Calculated properties

SCAN predicts that a sheet of Ge2PBr (-1.2% uniaxial strain along a shortest lattice vector) has an EA of 4.37 eV.
DFT (PBE) predicts that tetragonal intermetallic Bi4Sn [I4/mmm] has a mass density of 10.10 g cm⁻³, an average nearest-neighbour interatomic distance of 3.363 Å, a length of lattice vector a of 4.227 Å, a c of 17.57 Å and an average of the 8 shortest interatomic distances from the Sn site of 3.416 Å.
PET-MAD-S 1.6 (machine-learned potential) gives Zr5Al2C3 [R-3m] (+0.5% biaxial strain in the (0001) plane) an energy relative to the unstrained structure of 0.836 meV atom⁻¹ and a mean in-plane stress (negative in compression) of 1.575 GPa.
PET-MAD-S 1.6 (machine-learned potential) predicts that hexagonal LaZn3Si2 (lanthanum zinc silicide) [P6/mmm] (remark: without LO-TO splitting) has a maximum zone-center phonon frequency (no LO-TO splitting) of 312 1/cm.
DFT (PBEsol) predicts that orthorhombic Li2PdO2 (lithium palladium oxide) [Immm] has a mean atomic volume of 10.2 Å³ per atom. Experiment gives it a volume of 10.41 Å³/atom (diffraction).
SevenNet-l3i5 (machine-learned potential) predicts that orthorhombic MgCdZn2Se4 (magnesium cadmium zinc selenide) [Amm2] has a Voigt–Reuss–Hill shear modulus of 11.61 GPa and a Hill Young's modulus E_H of 32.07 GPa.
r2SCAN meta-GGA gives In3AlN4 [Pm] (+1.5% biaxial strain in the (001) plane) a conduction-band effective mass of 0.10 m0.
r2SCAN meta-GGA gives tetragonal intermetallic TiVZn6 [P4/mmm] (under uniaxial strain of +1.5% in the [110] direction, other dimensions fixed) a theoretical E_g of 0.00 eV.